[DFT-PBE] GeZrBi2Br2, sheet: calculated VBM–CBM gap = 0.00 eV
[DFT-PBEsol] Cu2Au in Fd-3m, #227: atomic volume = 13.2 Å³/atom
[DFT-PBEsol] MgK2O2 in Immm, #71, on the lattice of K2PdO2 (remark: doubtful): one-third of the trace of the high-frequency dielectric tensor = 3.698, directionally averaged long-wavelength refractive index = 1.923
[PET-OMat-S (machine-learned potential)] ordered Mg0.5Zn0.5O in Pm, #6, +0.5% biaxial strain in the (001) plane: atomic volume = 10.0 Å³/atom
[DFT-PBE] CdTl2GeTe4 in I-42m, #121, -1% uniaxial strain along [001]: calculated min. direct gap = 0.431 eV
[DFT-PBE] TaNbAsBi in Imm2, #44, at 7.5 GPa: density of states within about 0.2 eV of the Fermi energy = 0.259 states/eV per atom, average Fermi velocity = 4.132 10⁵ m/s
[DFT-PBE] Si2CGe in P3m1, +3% biaxial strain in the (0001) plane, other dimensions held (remark: doubtful): elastic strain energy = 19.63 meV/atom
[DFT-PBE] RhLi8O6 in P63cm, #185: density = 2.883 g/cc, average nearest-neighbor distance = 1.935 angstrom, cell length a = 5.609 angstrom, unit-cell edge length c = 10.76 angstrom, average Rh-site bond length (4 nearest neighbors) = 1.977 angstrom
[DFT-PBE] Ca6N2SbAs in Fm-3m, #225, +2.4% biaxial strain in the (110) plane: calculated min. direct gap = 0.506 eV
[DFT-r2SCAN] ordered Si0.5Ge0.5 in Ama2, #40, +1.6% uniaxial strain along [100], other dimensions held: lowest zone-centre optic mode frequency (negative when imaginary) = 81.35 cm⁻¹
[PET-OMAD-S+D3(BJ) (machine-learned potential)] zincblende zinc selenide in F-43m, #216: bulk modulus = 67 GPa; vs measured: bulk modulus = 61.8 GPa
[DFT-r2SCAN] calcium magnesium nitride in P-3m1, #164: effective mass of electrons = 0.24 m₀
[MACE-MPA-0 (machine-learned potential)] NbZrHf2O8 in Pmm2, #25, +1.2% biaxial strain in the (010) plane: elastic strain energy = 2.586 meV/atom, mean in-plane stress σ_∥ (positive = tensile) = 2.955 GPa
[PET-OMat-S (machine-learned potential)] Mo2Co3Ni3 in Pmmm: formation energy per atom = 0.02 eV atom⁻¹
[WC] rocksalt strontium sulfide, +2% uniaxial strain along [001]: calculated VBM–CBM gap = 2.42 eV; vs measured: unstrained SrS (Fm-3m): band gap = 4.1 eV
[rVV10] Sc2Ge2O5 in P-3m1, #164: orientationally averaged effective hole mass (harmonic average) = 1.640 m₀
[MACE-MPA-0 (machine-learned potential)] WVC2 in Pmm2, #25: isotropic shear modulus μ (Hill approximation) = 187.5 GPa, Young's modulus (Voigt–Reuss–Hill average) = 486.1 GPa, ν_VRH = 0.296, longitudinal sound speed in the polycrystalline material = 7.701 km s⁻¹, transverse wave speed c_T in a polycrystalline solid = 4.143 km s⁻¹, Debye temperature derived from elastic moduli = 642.7 K
[DFT-PBEsol] ordered In0.5Ga0.5P in P3m1, #156: atomic volume = 22.7 Å³/atom
[DFT-HSE06] Bi2Ca2Se5 in P-3m1, #164, on the lattice of Pb2Bi2Se5: calculated min. direct gap = 1.478 eV
[WC] HfMoSe4 in Cmmm: density of states within about 0.2 eV of the Fermi energy = 0.756 states/eV per atom
[DFT-PBE] NiCo7Fe8 in P4/mmm, #123, at 6 GPa: cell length a = 2.821 angstrom, unit-cell edge length c = 22.48 angstrom, density = 8.521 g/cc, average nearest-neighbor distance = 2.437 angstrom, minimum distance from Co to its nearest neighbors = 2.427 angstrom, maximum first-shell Co–neighbour separation r_max = 2.444 angstrom
[PET-OMat-S (machine-learned potential)] PtRuGeSi in P21, #4, +3% biaxial strain in the (010) plane: elastic strain energy = 14.39 meV/atom, mean in-plane stress σ_∥ (positive = tensile) = 4.823 GPa
[DFT-PBEsol] ordered Na0.5Li0.5NbO3 in R3, #146, +1.2% biaxial strain in the (0001) plane (remark: doubtful): effective mass of electrons = 1.37 m₀
[DFT-PBE] ordered Mg0.25Zn0.75Se in P3m1, #156, on the lattice of MgZn3S4: average nearest-neighbor distance = 2.374 angstrom, average Se-site bond length (4 nearest neighbors) = 2.387 angstrom